GGA-PBEsol run on Mn₂Fe₂HfZrSi₄ (C222) finished: DOS within ~0.2 eV of EF = 0.612 states/eV per atom, electron spin polarization in an energy window around EF = -33.77 %, maximum local spin moment = 1.927 μ_B
HSE run on ScMo₂Si₂ (P4/mbm), in the ScNb₂Si₂ lattice finished: DOS within ~0.2 eV of EF = 0.514 states/eV per atom
optPBE-vdW run on CrMn₂Ni (Fm3̄m) (remark: doubtful) finished: DOS within ~0.2 eV of EF = 1.192 states/eV per atom, mean Fermi speed = 2.054 10⁵ m/s, electron spin polarization in an energy window around EF = -44.38 %, maximum local spin moment = 2.638 μ_B
r²SCAN run on SnHg3SeTe3 (R3m) finished: DOS within ~0.2 eV of EF = 0.291 states/eV per atom
r2SCAN+D3(BJ) run on ScMoB2 (Amm2) finished: DOS within ~0.2 eV of EF = 0.349 states/eV per atom, mean Fermi speed = 4.639 10⁵ m/s, direction-averaged Drude plasma frequency = 4.523 eV, orientation-averaged ρλ product = 12.63 10⁻¹⁶ Ω m²
r2SCAN+rVV10 run on BaPdSb (P6̄m2), in the BaPdAs lattice finished: DOS within ~0.2 eV of EF = 0.534 states/eV per atom, mean Fermi speed = 5.255 10⁵ m/s
LAK run on chromium monosilicide (CrSi) (P2₁3) finished: DOS within ~0.2 eV of EF = 0.928 states/eV per atom
vdW-DF-C09 run on La₂RhAu (Amm2) finished: DOS within ~0.2 eV of EF = 0.643 states/eV per atom, mean Fermi speed = 4.585 10⁵ m/s
OFR2 run on TaMoRu3Ag3 (P-6m2), on the lattice of TaMoRu3Pt3 finished: DOS within ~0.2 eV of EF = 0.796 states/eV per atom
r²SCAN run on CaRu2GeAs (I4mm), -0.5% biaxial strain in the (100) plane finished: DOS within ~0.2 eV of EF = 0.505 states/eV per atom, ΔE vs. the undeformed cell = 0.579 meV atom⁻¹, mean in-plane stress (negative in compression) = -1.052 GPa
MS-PBEl run on CuAl₇ (Fmmm), in the AgAl₇ lattice finished: DOS within ~0.2 eV of EF = 0.352 states/eV per atom
GGA-PBEsol run on Ti6GaAs2 (P-62m) finished: DOS within ~0.2 eV of EF = 0.422 states/eV per atom, Hill shear modulus = 76.95 GPa, isotropic Young's modulus in the Voigt–Reuss–Hill (VRH) scheme = 195.9 GPa, C11 = 256.6 GPa, C12 = 102.8 GPa, C13 = 97.78 GPa
r2SCAN+SOC run on Mg₄IrPtSi₂ (P6̄m2) finished: DOS within ~0.2 eV of EF = 0.152 states/eV per atom
r2SCAN+SOC run on Zr₄AgGa (I422), uniaxial [100] strain of -2.4% finished: DOS within ~0.2 eV of EF = 1.079 states/eV per atom
HSE run on ZrOsGa (P-62m) finished: DOS within ~0.2 eV of EF = 0.200 states/eV per atom
SOGGA run on platinum (Pt), biaxially strained by +0.5% in the (110) plane finished: DOS within ~0.2 eV of EF = 1.743 states/eV per atom, mean Fermi speed = 4.426 10⁵ m/s, direction-averaged Drude plasma frequency = 8.950 eV, orientation-averaged ρλ product = 3.413 10⁻¹⁶ Ω m², ΔE vs. the undeformed cell = 0.870 meV atom⁻¹, mean in-plane stress (negative in compression) = 1.873 GPa [measured: unstrained Pt (Fm-3m): plasma energy 5.15 eV (Drude fit by eye to infrared optical constants)]